Hf3Si3As8 (C2)
functional: PET-OMat-S+D3(BJ) (machine-learned potential)
Voigt–Reuss–Hill shear modulus: 29.56 GPa
polycrystalline Young's modulus (Hill): 77.33 GPa
ν_VRH: 0.308
polycrystalline longitudinal sound velocity: 3.997 km s⁻¹
transverse wave speed cT in a polycrystalline solid: 2.105 km s⁻¹
Debye temperature (elastic): 251.3 K

cubic cesium tin bromide
functional: PBEsol
Voigt–Reuss–Hill shear modulus: 9.39 GPa
polycrystalline Young's modulus (Hill): 24.74 GPa
elastic modulus C11: 52.86 GPa
elastic modulus C12: 7.39 GPa
elastic modulus C44: 4.69 GPa

hexagonal MnFe₂Co (No. 187)
functional: MACE-MPA-0 (machine-learned potential)
Voigt–Reuss–Hill shear modulus: 67.06 GPa
polycrystalline Young's modulus (Hill): 175.4 GPa
elastic modulus C11: 260.9 GPa
elastic modulus C12: 138.3 GPa
elastic modulus C13: 65.20 GPa
elastic modulus C33: 313.2 GPa

InN (F-43m)
functional: GFN1-xTB (tight binding)
Voigt–Reuss–Hill shear modulus: 30.68 GPa
polycrystalline Young's modulus (Hill): 81.31 GPa
ΔE relative to the WZ phase: -9.43 meV/atom
ν_VRH: 0.325
Vickers hardness (empirical model): 4.632 GPa
polycrystalline longitudinal sound velocity: 4.392 km s⁻¹
expt.: InN (wurtzite, P63mc): Knoop hardness 1140 kgf/mm²

rhombohedral WHfCSi (No. 160)
functional: PET-OMAD-S (machine-learned potential)
remark: doubtful: it relaxed to a cell whose proportions differ from the given one's by over 8%
Voigt–Reuss–Hill shear modulus: 23.93 GPa
polycrystalline Young's modulus (Hill): 68.83 GPa
elastic modulus C11: 257.0 GPa
elastic modulus C12: 131.8 GPa
elastic modulus C13: 153.2 GPa
elastic modulus C33: 286.2 GPa

tetragonal TiYAl₂O₆ (No. 123)
functional: MACE-MPA-0 (machine-learned potential)
Voigt–Reuss–Hill shear modulus: 105.8 GPa
polycrystalline Young's modulus (Hill): 271.1 GPa
elastic modulus C11: 389.9 GPa
elastic modulus C12: 120.4 GPa
elastic modulus C13: 117.9 GPa
elastic modulus C33: 367.1 GPa

rhombohedral In₄AlAsSb₄ (No. 160)
functional: PET-OMAD-S (machine-learned potential)
Voigt–Reuss–Hill shear modulus: 23.32 GPa
polycrystalline Young's modulus (Hill): 59.99 GPa
elastic modulus C11: 82.95 GPa
elastic modulus C12: 31.68 GPa
elastic modulus C13: 25.99 GPa
elastic modulus C33: 87.42 GPa

rock-salt GeS (Fm-3m)
functional: PET-MAD-S 1.6 (machine-learned potential)
Voigt–Reuss–Hill shear modulus: 36.33 GPa
polycrystalline Young's modulus (Hill): 89.74 GPa
elastic modulus C11: 156.5 GPa
elastic modulus C12: 6.49 GPa
elastic modulus C44: 21.32 GPa
ν_VRH: 0.235

tetragonal La₂RuAlO₆ (No. 123)
functional: PET-OMat-S (machine-learned potential)
Voigt–Reuss–Hill shear modulus: 71.52 GPa
polycrystalline Young's modulus (Hill): 190.6 GPa
elastic modulus C11: 276.7 GPa
elastic modulus C12: 170.5 GPa
elastic modulus C13: 107.2 GPa
elastic modulus C33: 385.8 GPa

tetragonal LiCa₂GaO₄ (No. 123)
functional: MACE-MPA-0 (machine-learned potential)
Voigt–Reuss–Hill shear modulus: 53.09 GPa
polycrystalline Young's modulus (Hill): 135.1 GPa
elastic modulus C11: 245.2 GPa
elastic modulus C12: 120.4 GPa
elastic modulus C13: 24.15 GPa
elastic modulus C33: 138.2 GPa

rhombohedral Pt₃PO₄F₃ (No. 146)
functional: MACE-MPA-0 (machine-learned potential)
Voigt–Reuss–Hill shear modulus: 15.63 GPa
polycrystalline Young's modulus (Hill): 39.34 GPa
elastic modulus C11: 34.12 GPa
elastic modulus C12: 15.49 GPa
elastic modulus C13: 21.23 GPa
elastic modulus C33: 83.44 GPa

hexagonal boron phosphide (No. 187)
functional: rev-vdW-DF2
Voigt–Reuss–Hill shear modulus: 47.13 GPa
polycrystalline Young's modulus (Hill): 115.8 GPa
elastic modulus C11: 405.8 GPa
elastic modulus C12: 109.8 GPa
elastic modulus C13: -1.19 GPa
expt.: BP (F-43m): shear modulus 136 GPa, Young's modulus 362 GPa (polycrystal, nanoindentation)